Simulation summary

We ran HISS+SOC on CsKNaLuF$_6$ (I$\bar{4}$) (remark: doubtful) and found that its orientationally averaged effective hole mass (harmonic average) is 5.894 m_0.
When HfZr2S2Se4 (P3m1) is calculated with MACE-MPA-0+D3(BJ) (machine-learned potential) (remark: without LO-TO splitting), the top zone-centre optical mode is 308 cm^-1.
We ran DFT (r2SCAN) on Zn4SiGe3N8 (P1) and found that its average electron effective mass is 0.23 m_0.
We ran r2SCAN+SOC on ZrNb$_2$C (Cmmm) and found that its density of electronic states g(E) within roughly 0.2 eV on either side of the Fermi level is 0.555 states/eV per atom and its average band velocity magnitude at E$_F$ is 3.483 10⁵ m/s.
We ran DFT (r2SCAN) on LiO (P$\bar{6}$2m) (at 6 gigapascals) and found that its lattice parameter along the a axis is 5.182 Å, its c-axis length is 3.878 Å, its ρ is 2.534 g cm⁻³, its average nearest-neighbour interatomic distance is 1.744 Å, its distance from oxygen to the closest atom in its first coordination shell is 1.501 Å and its largest O–ligand distance in the first coordination shell is 1.515 Å. Experiment gives LiO (P63/mmc) at ambient pressure a density of 2.3 g/cm³.
When BaPtInSn$_2$ (Imm2) (+0.8% isotropic strain within the (001) plane) is calculated with hybrid DFT (HSE06), the theoretical band gap E$_g$ is 0.00 eV.
We ran mBEEF on HfTiNbZn (P4mm) and found that its theoretical band gap E$_g$ is 0.00 eV.
When Ti$_3$Cu$_4$ (I4/mmm) (+1% isotropic strain within the (001) plane) is calculated with DFT (r2SCAN), the density of electronic states g(E) within roughly 0.2 eV on either side of the Fermi level is 0.398 states/eV per atom, the near-E$_F$ spin polarization is -6.50 %, the maximum spin magnetic moment on a single atom is 0.377 μB, the elastic strain energy is 1.761 meV/atom and the half-trace of the in-plane stress tensor (compression negative) is 2.169 GPa. Experimentally, unstrained Ti3Cu4 (I4/mmm) has an ordered moment of 0.17 μB (single crystal, for Ti, 5 K, single-crystal neutron diffraction).
When K$_2$GaH$_5$ (P4/mmm) is calculated with PBEsol+D3(BJ), the θ$_D$ from the mean sound velocity is 383.6 K.
When BaAgAl (P4/nmm) is calculated with DFT (PBEsol), the atomic volume is 28.1 A^3/atom.
When CaPb$_2$Br$_6$ (R$\bar{3}$m) is calculated with optB88-vdW, the bulk modulus is 18 GPa.
When Mg$_2$SbN (R$\bar{3}$m) is calculated with hybrid DFT (HSE06), the theoretical band gap E$_g$ is 0.00 eV.
When YHBr$_2$ (P6$_3$/mmc) is calculated with HSE06+D3(BJ), the theoretical direct band gap is 4.608 eV, the orientationally averaged effective hole mass (harmonic average) is 1.102 m_0, the VRH shear modulus G is 21.63 GPa, the E$_{VRH}$ is 53.47 GPa, the second-order elastic constant C$_{11}$ is 108.7 GPa and the second-order elastic constant C$_{12}$ is 25.09 GPa.
We ran RS-DDH on Na3LiSr2O4 (Cm) (-1% biaxial strain in the (100) plane) and found that its theoretical band gap E$_g$ is 5.69 eV.
We ran PET-MAD-S 1.6+D3(BJ) (machine-learned potential) on ordered Mg$_{0.8}$Hg$_{0.2}$S$_{0.4}$Se$_{0.6}$ (R3m) (applied [11$\bar{2}$0]–[0001] shear of +1.2%) and found that its elastic strain energy is 0.239 meV/atom and its τ is 0.222 GPa.
When pyroxene-type BiGaO$_3$ is calculated with N12-SX, the theoretical direct band gap is 3.488 eV.